DFT results

r²SCAN gives 6H-BaTiO3 a volume of 13 Å3/atom. Measurements on it find a volume of 13.21 Å³/atom (296 K, diffraction). GGA-PBEsol predicts that NdLu3Ti4O14 (space group R32) has a volume of 12 Å3/atom. r²SCAN gives Y4ZrRuRhN (space group Cc) a volume of 21 Å3/atom. r²SCAN predicts that YTh3C2As2 (space group R-3m) has a volume of 22 Å3/atom. r²SCAN gives stillwellite-type BaBAsO5 a volume of 14 Å3/atom. When BaBAsO5 (P31) is measured, the volume is 13.54 Å³/atom (diffraction). r²SCAN gives Hf3Zr2NbN6 (space group C2/m) a volume of 12 Å3/atom. r²SCAN predicts that Li2Rh (space group R32) has a volume of 13 Å3/atom. r²SCAN predicts that Ti2NbAg4Au2In (space group P4/mmm) has a volume of 18 Å3/atom. HSE gives Cs3WMoN5 (space group R3c) a volume of 24 Å3/atom. GGA-PBEsol predicts that Ni2GeSb (space group P-6m2) has a volume of 15 Å3/atom. r2SCAN+U predicts that Sr2Ni3O8 (space group C2/m) has a volume of 12 Å3/atom. r²SCAN gives CaTaB4 (space group P6/mmm) a volume of 10 Å3/atom. r²SCAN gives CuCd2Se2I (space group P3m1) a volume of 29 Å3/atom. r²SCAN predicts that Ga3Rh5O12 (space group R3) has a volume of 10 Å3/atom. r²SCAN predicts that CdTe3 (space group Im-3m) has a volume of 30 Å3/atom. r²SCAN predicts that NaLi2In3Se3S3 (space group P31m) has a volume of 21 Å3/atom.